Calculated properties

When LiAlGe in I4_1md, No. 109 is calculated with PET-OMat-S (machine-learned potential), the elastic constant C11 is 65.88 GPa, the elastic constant C12 is 16.27 GPa, the elastic constant C13 is 35.79 GPa, the elastic constant C33 is 123.1 GPa and the elastic constant C44 is -3.90 GPa.

We ran r²SCAN on BeAl2C2 in P-3m1 and found that its density ρ is 2.934 g/cm3, its mean distance to the closest neighbouring atom is 2.021 angstrom, its unit-cell edge length a is 3.301 angstrom, its c-axis length is 5.217 angstrom and its ⟨d_NN⟩ (Be site, 12-fold coordination) is 2.428 angstrom.

We ran PET-MAD-S 1.6 (machine-learned potential) on InAlPAs in P3m1 and found that its volume is 24 Å3/atom.

We ran SCAN on In3GaN4 in P-4m2, No. 115 and found that its theoretical direct band gap is 0.145 eV.

We ran r²SCAN on vacancy-ordered double perovskite cesium hexachlorotitanate and found that its volume is 31 Å3/atom. Experiment gives it a volume of 29.64 Å³/atom (diffraction).

We ran PET-OMAD-S (machine-learned potential) on bcc lithium (under biaxial strain of -0.8% in the (001) plane) and found that its volume is 20 Å3/atom. When unstrained Li (Im-3m) is measured, the volume is 21.61 Å³/atom (293 K, diffraction).

When B3P2Sb in I-4m2 is calculated with PBEsol, the volume is 13 Å3/atom.

We ran HSE06@PBE on LiBPbO4 in I-4 (on the lattice of LiBGeO4) and found that its theoretical direct band gap is 3.499 eV.

When 2H-silicon carbide (under biaxial strain of +1% in the (0001) plane) is calculated with PBEsol, the bulk modulus is 208 GPa. When unstrained SiC (cubic, F-43m) is measured, the bulk modulus is 225 GPa.

When antiperovskite Sr3NSb in Pm-3m, No. 221 is calculated with PBEsol, the unit-cell edge length a is 5.130 angstrom, the density ρ is 4.903 g/cm3, the mean distance to the closest neighbouring atom is 2.778 angstrom, the smallest first-neighbour distance of nitrogen is 2.565 angstrom and the maximum first-shell bond length around nitrogen is 2.565 angstrom. Experiment gives it a = 5.173 Å (cubic antiperovskite).

We ran PBEsol on Ca3NGe in Pm-3m, No. 221 and found that its bulk modulus is 60 GPa.

We ran PBEsol on magnesium germanium nitride in R3m, No. 160 (under biaxial strain of +2.4% in the (0001) plane) and found that its volume is 12 Å3/atom.

We ran SevenNet-0 (machine-learned potential) on WCo2Al in P4/mmm and found that its volume is 13 Å3/atom.

We ran PBEsol on CuAu-ordered GaAlN2 in P-4m2 (-0.5% biaxial strain in the (001) plane) and found that its elastic constant C33 is 285.1 GPa, its elastic constant C44 is 161.9 GPa, its E(ε) − E(0) is 0.554 meV atom⁻¹, its VRH Poisson's ratio is 0.265, its v_L (polycrystal) is 8.552 km s⁻¹ and its transverse elastic wave velocity in the polycrystal is 4.836 km s⁻¹.

When K3BrO in Pm-3m, No. 221 is calculated with PBE, the harmonic mean of the directional hole effective masses is 1.274 m_0.

When rock-salt barium telluride in Fm-3m, No. 225 (uniaxially strained by +0.75% along [001]) is calculated with PET-MAD-S 1.6 (machine-learned potential), the mean phonon thermal conductivity κ_ph at a temperature of 300 K is 7.530 W/mK, the κ_L perpendicular to c at 300 K is 7.805 W/mK, the lattice thermal conductivity κ_L along c at 300 K is 6.979 W/mK and the average lattice thermal conductivity of the isotopically pure crystal at 300 K is 7.729 W/mK.